Simulation summary

AlBP<sub>2</sub> [R3m, rhombohedral]; GGA-PBEsol; volume: 15.8 Å³/atom
rock-salt calcium monosulfide; PBE+D3(BJ); volume: 22.3 Å³/atom [lab value: volume 23.03 Å³/atom (diffraction)]
B1 tantalum(IV) carbide, pressurized to 5 GPa; TPSS; volume: 11.0 Å³/atom [lab value: TaC (Fm-3m) at ambient pressure: volume 11.04 Å³/atom (diffraction)]
CrB-type scandium monosilicide; DFT-LDA; volume: 17.1 Å³/atom